Calculated properties

| Formula | Space group | Case | experiment | Functional | Remark | Result |
|---|---|---|---|---|---|---|
| AlAgCu2 | Fm-3m, no. 225 | - | - | PBEsol | - | density ρ 8.038 g cm⁻³; average distance from each atom to its closest neighbor 2.600 angstrom; lattice constant a 6.004 angstrom; mean Ag-site bond distance (CN = 8) 2.600 angstrom |
| GaInSe2 | P63mc, no. 186 | - | - | PET-OMAD-S+D3(BJ) (machine-learned potential) | - | lowest q = 0 optical phonon frequency ν_opt (minus sign if imaginary) 19.28 cm⁻¹ |
| Zn2CdCaO4 | Amm2, no. 38 | +3% biaxial strain in the (010) plane | - | PBEsol | - | maximum distance from Zn to its first-shell neighbors 2.039 angstrom; strain perpendicular to the (010) plane -3.844 % |
| Au3CsSe2 | P-3m1, no. 164 | - | - | MACE-MPA-0+D3(BJ) (machine-learned potential) | doubtful: it relaxed to a cell whose proportions differ from the given one's by over 8%; without LO-TO splitting | ω_max(Γ) 234 cm⁻¹ |
| GeSb2Se2Te2 | R3m | +2% uniaxial strain along [11-20] | - | rev-vdW-DF2 | doubtful: the gap is so narrow that the bands may be crossed or inverted | calculated direct gap Eg,dir 0.168 eV |
| AlRhCu | Pmmm, no. 47 | - | - | PBEsol | - | density ρ 6.815 g cm⁻³; average distance from each atom to its closest neighbor 2.473 angstrom; lattice constant a 2.822 angstrom; unit-cell edge length b 4.012 angstrom; lattice parameter c 4.162 angstrom; mean Cu-site bond distance (CN = 10) 2.727 angstrom |
| CrInO3 | R3c, no. 161 | +1% biaxial strain in the (11-20) plane | - | PBE | - | calculated Eg 0.87 eV |
| rock-salt ZnO | Fm-3m | -1% biaxial strain in the (111) plane | unstrained ZnO (P63mc): volume 11.80 Å³/atom (diffraction) | rigid-ion Morse (force field) | - | mean atomic volume 8.9 Å³/atom |